Computed values

Crystal, Space group, System, Functional, Remark, Result, measured
Bi2CoNiO6, C2/c, -, PBE+U, -, lattice constant a 9.510 Å; lattice constant b 5.403 Å; lattice constant c 9.650 Å; β of the conventional cell 108.1 °, -
InGa3Se3S, P3m1, -2.4% biaxial strain in the (0001) plane, PBE+D3(BJ), -, volume 24.0 Å³/atom, -
brucite H2MgO2, -, -, PBE0, -, calculated band gap 6.92 eV, -
ZrTiSeS3O2, -, "2D sheet, strained +2% along both in-plane axes", HSE06, doubtful, electron affinity 4.23 eV, -
FeSi-type RuSi, P213, -, PBE, -, calculated smallest direct gap 0.330 eV, band gap = 0.31 eV (activated resistivity)
Al2NP, P3m1, +2% isotropic strain within the (0001) plane, PBEsol+D3(BJ), -, volume 15.2 Å³/atom, -
W4Se7Te, P3m1, -1.5% biaxial strain in the (0001) plane, PBE+D3(BJ), -, "hole mass (harmonic mean over directions) 1.571 m_e; energy relative to the unstrained cell 6.755 meV/atom; mean in-plane stress, positive in tension -3.567 GPa", -
Pt4SeS7, -, "2D sheet, strained +1% along both in-plane axes", PBE, -, calculated smallest direct gap 1.717 eV, -
Ta3TiSi8, C222, -2.4% axial strain in the [010] direction, r2SCAN, -, calculated band gap 0.00 eV, -
CoAgAl, Pm, 2.5 GPa, PBE, -, magnetic moment 0.31 μB/atom, -
InGaPAs, P3m1, +0.5% isotropic strain within the (11-20) plane, WC, -, calculated smallest direct gap 0.248 eV, -
Ni2CuAg, Amm2, -, PBEsol, -, volume 12.2 Å³/atom, -
Ti4C3N, Pm-3m, -, PBEsol, -, lowest optical phonon at the zone centre (negative if imaginary) 295.1 cm⁻¹, -
Au2Pb, Fd-3m, -2% isotropic strain within the (001) plane, PBEsol, -, density 16.09 g/cm³; mean distance to the nearest neighbour 2.918 Å; shortest distance from Au to its first shell of neighbours 2.755 Å; longest distance from Au to its first shell of neighbours 2.824 Å; strain normal to the (001) plane 2.830 %, -
InGaAs2, P3m1, +0.75% isotropic strain within the (11-20) plane, PET-MAD-S 1.6 (machine-learned potential), -, volume 25.9 Å³/atom, -
zinc metasilicate, Ibam, C2/c symmetry prior to optimization, SevenNet-0 (machine-learned potential), -, formation energy -2.28 eV/atom, "ZnSiO3 (phase not stated): formation enthalpy = -1260 kJ/mol, or -2.612 eV/atom (298 K)"